r2SCAN predicts that the Ti₄IrAu(110) surface [P4/mmm] (6.4 Å film) has a computed band gap of 0.0 eV. HSE06 gives ZrTiFe2H2 [C2/m] a computed band gap of 0.0 eV. GW (G0W0 from r2SCAN) predicts that TiO₂-II has a computed band gap of 4.1 eV. In experiments on TiO2 (Pbcn), the optical gap is 3.18 eV (nanostructure, roughly, taken as an indirect gap, at an unstated temperature, by EELS and diffuse reflectance, on a nanocrystalline powder). HSE06 predicts that CdAl₄As₄Se [Cm] has a computed band gap of 2.2 eV. HSE06 predicts that the (100) surface of FrVTe2 [C2/c] (11.3 Å film) has a computed band gap of 0.0 eV. TASK predicts that CBiO₃ [R3̄m] has a computed band gap of 3.0 eV. r2SCAN predicts that TlCuBiCl₆ [C2] has a computed band gap of 0.9 eV. MGGAC predicts that the BeCN₂(100) surface [I4̄m2] (14.8 Å film) has a computed band gap of 4.8 eV. HSE06 gives a (001) film of CsLiPbSe2 (about 10 Å thick (on the ordered crystal's own axes), with Rb for the outermost Cs) a computed band gap of 2.1 eV. HSE06 gives the ordered Sb₂Se₀.₅Te₂.₅(010) surface [Imm2] (12.3 Å film) a computed band gap of 0.2 eV. r2SCAN gives the GdNbO₄(010) surface [P2/c] (10.9 Å film) a computed band gap of 3.7 eV. When bulk GdNbO4 (monoclinic fergusonite, C2/c) is measured, the band gap is 4.93 eV (powder, UV-vis diffuse reflectance). r2SCAN+rVV10+SOC predicts that the AuAg(001) surface [Pmma] (20.0 Å film) has a computed band gap of 0.0 eV.